| Crystal | Symmetry | System | experimental value | Theory | Volume [Å³/atom] |
|---|---|---|---|---|---|
| Mg3Zn5O8 | P3m1 | - | - | GGA-PBEsol | 11.8 |
| CdZn4SeTe4 | R3m | (10-10) in-plane biaxial strain of -1.2% | - | HISS | 28.1 |
| LaOs2Al2B | P4/mmm | - | - | r²SCAN | 16.9 |
| MgPbF6 | Fm-3m | - | MgPbF6 (R-3): volume 13.88 Å³/atom (diffraction) | optB88-vdW | 17.3 |
| Cs6Au2IBr3 | C2 | - | - | PET-MAD-S 1.6+D3(BJ) (machine-learned potential) | 48.2 |
| Ti4Bi2Sb5As | Amm2 | - | - | LDA | 20.7 |
| TiRh2Si | Fmmm | - | - | OFR2 | 13.5 |
| HfV2Mn3 | P4/mmm | - | - | SevenNet-0 (machine-learned potential) | 13.0 |
| Zn2Sb2O7 | C2/m | - | - | r2SCAN-L | 14.3 |
| V4CuZn | P4/mmm | - | - | HSE | 13.0 |
| MoPt4 | I4/m | (001) in-plane biaxial strain of +0.5% | - | GGA-PBEsol | 15.0 |
| Nb3Cr | P4/mmm | - | - | SevenNet-l3i5 (machine-learned potential) | 16.9 |
| α-tungsten diphosphide | - | (100) in-plane biaxial strain of -3% | unstrained WP2 (C2/m): volume 14.60 Å³/atom (diffraction) | HSE | 13.8 |
| CaPtPb2O6 | Cmmm | under an applied pressure of 7.5 GPa | - | HSE | 13.2 |
| La2PtAu | P4/mmm | - | - | HISS | 25.9 |
| Mg4SeTe3 | R3m | (0001) in-plane biaxial strain of -2.4% | - | MACE-MPA-0 (machine-learned potential) | 31.4 |